First-principles data

HSE predicts that Ti2NiAl3 [P63/mmc] (remark: doubtful) has an enthalpy of formation of -0.56 eV/atom.
PET-OMAD-S (machine-learned potential) gives Al1 As2 Ga3 N2 [Cm, #8] an enthalpy of formation of -0.24 eV/atom.
vdW-DF3-opt1 predicts that Hf4 S1 Se9 Ti1 [Cm, #8] has an enthalpy of formation of -1.35 eV/atom.
r²SCAN gives Al1 Ta1 Ti1 [P6<sub>3</sub>/mmc, #194] an enthalpy of formation of -0.35 eV/atom.
r2SCAN+D3(BJ)-ATM predicts that BeZn4S5 [R3m] (remark: doubtful: it includes the strain energy of another functional's geometry) has an enthalpy of formation of -1.05 eV/atom.
HSE predicts that C3 Hf2 Nb2 [C2/m, #12] (remark: doubtful: it includes the strain energy of another functional's geometry) has an enthalpy of formation of -0.89 eV/atom.
HSE predicts that Co2 Nb1 Te3 [P2<sub>1</sub>/m, #11] (remark: doubtful: it includes the strain energy of another functional's geometry) has an enthalpy of formation of -0.39 eV/atom.
MS-PBEl gives Mo4 Ta1 W1 [Cmmm, #65] (remark: doubtful: it includes the strain energy of another functional's geometry) an enthalpy of formation of -0.10 eV/atom.
r2SCAN+rVV10 predicts that roquesite (copper indium disulfide) (remark: doubtful: it includes the strain energy of another functional's geometry) has an enthalpy of formation of -0.69 eV/atom. Experiment gives it a formation enthalpy of -222 kJ/mol (give or take 0.034, from 902 to 1,110 K, by Knudsen-cell mass spectrometry).
PET-OMat-S (machine-learned potential) predicts that Co1 Ga3 Ni1 Ru1 [I4/mmm, #139] has an enthalpy of formation of -0.30 eV/atom.
GGA-PBEsol gives Hf3 P1 Zn1 [Cmcm, #63] an enthalpy of formation of -0.60 eV/atom.
r2SCAN+D3(BJ) predicts that Al2 W1 Zn1 [I-4m2, #119] has an enthalpy of formation of -0.13 eV/atom.
r²SCAN predicts that PdGaO2 [P63/mmc] has an enthalpy of formation of -1.46 eV/atom.
GGA-PBEsol gives Nb4 Rh1 Ta3 [P4/mmm, #123] an enthalpy of formation of -0.12 eV/atom.
r2SCAN+D4 predicts that Sr2OSe [Cmcm] (remark: doubtful: it includes the strain energy of another functional's geometry) has an enthalpy of formation of -2.58 eV/atom.
PET-OMat-S (machine-learned potential) gives Cd2 S3 Zn1 [Pmn2<sub>1</sub>, #31] an enthalpy of formation of -0.69 eV/atom.